Calculated properties

orthorhombic SrSmInSeS3 in No. 62 was studied in r2SCAN+rVV10, where its cell volume per atom equals 23.9 Å³ per atom. Within HSE, trigonal MgSnN2 in No. 156 is found to have a calculated VBM–CBM gap of 2.52 eV. As measured, MgSnN2 (alloy, Fm-3m) has a band gap of 2.3 eV. TiO2-OI in Pbca was studied in HSE, where its calculated E_g (direct) equals 3.62 eV. As measured, it has a band gap of 3.0 eV (brookite). Within HSE, WMoS4 in Pnma is found to have a calculated E_g (direct) of 1.78 eV and a calculated band gap with SOC of 1.46 eV. Experimentally, Mo0.5W0.5S2 (alloy, 2H, P63/mmc) has a smallest direct gap of 1.94 eV (80 K, reflectance spectroscopy). Experimentally, WMoS4 (alloy, P63/mmc) has a band gap of 1.4 eV (photoluminescence at ambient conditions). Within r²SCAN, tetragonal Mg3Pt6Ga2Sb in No. 139 is found to have a calculated density of 12.60 g/cm3, an energy relative to competing phases of 56 meV atom⁻¹, a cohesive energy (E_coh) of 4.69 eV atom⁻¹ and a density of states at the Fermi level of 0.26 per eV per atom. Within r²SCAN, tetragonal Ba3TiO5 in No. 130 is found to have a net spin moment of 0.00 μB per atom. Within r²SCAN, pyrite IrSe2 (211) is found to have a γ_surf of 0.48 J m-2. orthorhombic Al2N3H3 in No. 36 was studied in r²SCAN, where its cell volume per atom equals 8.8 Å³ per atom. Within r2SCAN+rVV10, monoclinic K4MgO3 in No. 4 is found to have a calculated density of 2.75 g/cm3 and a cohesive energy (E_coh) of 3.39 eV atom⁻¹. A neutral Al vacancy defect in monoclinic Al32AsP31 in No. 6 (aluminum-rich environment) was studied in r²SCAN, where its formation energy E_f equals 2.62 eV. triclinic RbLa3Hf4Sb2Te2O24 in No. 1 was studied in r²SCAN, where its K_0 equals 147 GPa. Ba3AcAl8 in Pmma was studied in r²SCAN, where its formation enthalpy equals -0.30 eV atom⁻¹. Within r²SCAN, tetragonal YbGaAlSe2S2 in No. 75 is found to have a calculated E_g (direct) of 0.30 eV. monoclinic C2SF6 in No. 8 (nonmagnetic calculation) was studied in r2SCAN+rVV10, where its formation enthalpy equals -1.15 eV atom⁻¹. Within r²SCAN, trigonal CaMg2As2 in No. 164 is found to have a net spin moment of 0.00 μB per atom. monoclinic Na2Ir3O8 in No. 12 was studied in r²SCAN, where its cell volume per atom equals 13.1 Å³ per atom. tetragonal AgBiCr4O14 in No. 79 was studied in r²SCAN, where its formation enthalpy equals -1.60 eV atom⁻¹. Within r2SCAN+U, monoclinic Mo2P2O7 in No. 15 is found to have a maximum magnetic moment on an individual atom of 2.20 Bohr magnetons, a J_s of 0.00 T and an energetic preference for ferromagnetism over the lowest-lying alternative ordering of -37 meV per magnetic atom. triclinic Ba31CaTi7SiN32 (010) in No. 1 was studied in r²SCAN (remark: may be polar), where its γ_surf equals 0.67 J m-2. tetragonal ReCo8 (211) in No. 139 was studied in r²SCAN, where its vacuum work function equals 4.65 eV. Within r²SCAN, trigonal Pt5Si4 in No. 164 is found to have a net spin moment of 0.00 μB per atom. tetragonal BaRuO4 in No. 88 was studied in r²SCAN, where its shear modulus G equals 21 GPa and its elastic modulus (E) equals 56 GPa. The (100) surface of Co2Ge3 in C2/c was studied in r²SCAN, where its vacuum work function equals 4.57 eV. monoclinic MgSc8(SH)6S10 in No. 5 was studied in r²SCAN, where its cell volume per atom equals 20.0 Å³ per atom. Within r2SCAN+U, monoclinic IrVO4 in No. 4 is found to have a shear modulus G of 100 GPa and an elastic modulus (E) of 264 GPa. Within r²SCAN, monoclinic CuHgBeAlTe4 in No. 7 is found to have a K_0 of 52 GPa. Within r²SCAN, Sr3SbBr3 in Pm-3m is found to have a cell volume per atom of 38.0 Å³ per atom. TlSbO2 in Cc was studied in r2SCAN+rVV10, where its formation enthalpy equals -1.19 eV atom⁻¹. orthorhombic AgPbRu2O7 in No. 74 was studied in r²SCAN, where its calculated density equals 7.90 g/cm3, its energy relative to competing phases equals -19 meV atom⁻¹, its cohesive energy (E_coh) equals 4.48 eV atom⁻¹ and its density of states at the Fermi level equals 0.37 per eV per atom. Within HSE, orthorhombic PtSnTe in No. 29 is found to have a calculated VBM–CBM gap of 0.17 eV. tetragonal NaTlAg3Bi3Cr16O56 in No. 79 was studied in r²SCAN, where its cell volume per atom equals 14.6 Å³ per atom. Within r²SCAN, tetragonal Mg2Cu in No. 140 is found to have a shear modulus G of 27 GPa and an elastic modulus (E) of 71 GPa.